{"formula": "Ca2LaTaN4", "sg": "I-4m2", "xc": "DFT (PBEsol)", "remark": "doubtful", "DOS near EF (about ±0.2 eV) [states/eV per atom]": 0.047}
{"formula": "Nb2ZrN3", "sg": "I4/mmm", "xc": "revTPSS", "V/N [A^3/atom]": 11.3}
{"formula": "NaInBr4", "sg": "P3m1", "case": "-1% [11-20] uniaxial strain", "xc": "PBE+D3(BJ)", "lowest zone-centre optic mode frequency (negative when imaginary) [1/cm]": 31.16}
{"formula": "CuAu-ordered Ga2PAs", "xc": "GFN1-xTB (tight binding)", "VRH shear modulus G [GPa]": 33.58, "Young's modulus (Voigt–Reuss–Hill average) [GPa]": 85.48, "elastic stiffness constant C11 [GPa]": 114.1, "elastic stiffness constant C12 [GPa]": 28.99, "elastic stiffness constant C13 [GPa]": 45.97, "elastic stiffness constant C33 [GPa]": 94.66}
{"formula": "MnCoNi2", "sg": "Pmmm", "case": "-0.5% [001] uniaxial strain", "xc": "DFT (PBEsol)", "theoretical band gap [eV]": 0.00}
{"formula": "W2MnB2", "sg": "Pbam", "measured": "W2MnB2 (P4/mbm): volume 10.58 Å³/atom (diffraction)", "xc": "DFT (PBE)", "V/N [A^3/atom]": 10.7}
{"formula": "wurtzite indium phosphide", "sg": "P63mc", "case": "+0.8% [1-100] uniaxial strain", "xc": "SevenNet-l3i5 (machine-learned potential)", "energy difference ΔE with respect to the unstrained lattice [meV atom⁻¹]": 0.489, "uniaxial stress (+ tensile, − compressive) [GPa]": 0.741}
{"formula": "MoAl2", "sg": "P4/mmm", "case": "under biaxial strain of -1.5% in the (001) plane", "xc": "DFT (PBE)", "remark": "without LO-TO splitting", "highest phonon wavenumber at q = 0 (without LO–TO splitting) [1/cm]": 389}